First-principles data

| crystal | space group | system | experimental value | method | remark | result |
|---|---|---|---|---|---|---|
| FeO4P | P-1 | Li_i^{×} defect, 36-atom supercell | - | HLE16 | doubtful | net spin moment of the cell 0.139 μB; largest spin moment on one atom 4.016 μB |
| Sc7Y3 | C2/m | (0 1 0) face, 9.4 Å thick | - | r²SCAN | - | work function 2.77 eV |
| Hf6InAl | P4/mmm | neutral Al-on-Hf antisite (next to 4 Al and 8 Hf), 32-atom cell | - | vdW-DF3-opt2 | - | density of states within about 0.4 eV of the Fermi level 0.860 states/eV per atom |
| N3Sr2Ta | C2/c | (0 0 1) face, 18.7 Å thick | - | r²SCAN | - | calculated smallest direct gap 2.229 eV |
| AgIn4Mg5 | P4/mmm | V_In^{×} defect (site 2 of 2), 40-atom supercell | - | PBEsol | - | density of states within about 0.4 eV of the Fermi level 0.367 states/eV per atom |
| Co5Ni6Pt3 | P3m1 | Zn_Ni defect (site 1 of 6), x_Zn = 16.7% | - | TM | - | density of states within about 0.4 eV of the Fermi level 1.012 states/eV per atom; spin polarisation near the Fermi level -60.72 %; net spin moment of the cell 12.4 μB; largest spin moment on one atom 1.882 μB |
| Ag5Cu4 | R3 | - | - | r²SCAN | - | lattice constant a 4.819 Å; lattice constant c 19.94 Å |
| L12 Rh3Sc | - | - | formation enthalpy = -206.8 kJ/mol, or -0.5358 eV/atom (powder, direct synthesis calorimetry) | r²SCAN | - | energy of formation -0.66 eV per atom |